DFT (r2SCAN) predicts that tetragonal Y2PdAg [No. 123] has a mean atomic volume of 22.6 Å3/atom.
r2SCAN+rVV10 gives orthorhombic Cl [No. 64] a mean atomic volume of 25.6 Å3/atom. Experiment gives it a volume of 29.12 Å³/atom (160 K, diffraction).
DFT (r2SCAN) predicts that NaEuTl2 [Fm-3m] has a mean atomic volume of 28.4 Å3/atom.
r2SCAN+rVV10 gives tetragonal LaSb [No. 123] a mean atomic volume of 30.0 Å3/atom. Experimentally, LaSb (Fm-3m) has a volume of 34.35 Å³/atom (diffraction).
DFT (r2SCAN) predicts that triclinic AcCuIrO5 [No. 2] has a mean atomic volume of 12.6 Å3/atom.
DFT (r2SCAN) predicts that Ti2NbAl5 [I4/mmm] has a mean atomic volume of 15.9 Å3/atom.
DFT (r2SCAN) predicts that hexagonal SmNiAs [No. 187] has a mean atomic volume of 19.0 Å3/atom.
DFT (r2SCAN) gives monoclinic CdIr2F12 [No. 15] a mean atomic volume of 14.1 Å3/atom.
DFT (r2SCAN) predicts that Ca2Ir4ZnAs3 [P-4m2] has a mean atomic volume of 17.7 Å3/atom.
r2SCAN+rVV10 gives TaHPo2 [R3m] a mean atomic volume of 22.1 Å3/atom.
DFT (r2SCAN) gives Ti6BSb2 [P-62m] a mean atomic volume of 16.7 Å3/atom.
r2SCAN+rVV10 gives monoclinic C11H8O3 [No. 15] a mean atomic volume of 9.6 Å3/atom. As measured, it has a volume of 10.23 Å³/atom (291 K, diffraction).
DFT (r2SCAN) predicts that Zr8Co3Au [C222] has a mean atomic volume of 19.2 Å3/atom.
r2SCAN+U gives monoclinic Ca2WMoO6 [No. 12] a mean atomic volume of 12.3 Å3/atom.
DFT (r2SCAN) gives orthorhombic YZnGa2 [No. 63] a mean atomic volume of 18.8 Å3/atom.
r2SCAN+rVV10 predicts that triclinic C4H8Br4STe [No. 2] has a mean atomic volume of 16.0 Å3/atom. As measured, it has a volume of 16.05 Å³/atom (100 K, diffraction).
r2SCAN+rVV10 predicts that orthorhombic Ca2HgSb [No. 38] has a mean atomic volume of 28.8 Å3/atom.
DFT (r2SCAN) gives rhombohedral Ca2Ni15Al2 [No. 166] a mean atomic volume of 12.6 Å3/atom.
DFT (r2SCAN) gives rhombohedral BaCa2Ag2Sn2 [No. 166] a mean atomic volume of 30.0 Å3/atom.
DFT (r2SCAN) gives tetragonal Hf2TiGa2 [No. 127] a mean atomic volume of 18.4 Å3/atom.
DFT (r2SCAN) predicts that trigonal CsNaZn2P2 [No. 164] has a mean atomic volume of 23.9 Å3/atom.
r2SCAN+rVV10 predicts that monoclinic AlSi2Te6 [No. 15] has a mean atomic volume of 32.9 Å3/atom.
DFT (r2SCAN) gives hexagonal LaRh6GeSb3 [No. 187] a mean atomic volume of 17.7 Å3/atom.
r2SCAN+rVV10 gives orthorhombic BaAgBi3 [No. 31] a mean atomic volume of 32.6 Å3/atom.